Within HSE06 hybrid DFT, KTaN2 [P212121] is found to have a theoretical least direct gap of 3.47 eV. In the lab, KTaN2 (Pbca) shows a band gap of 2.5 eV (powder, diffuse reflectance).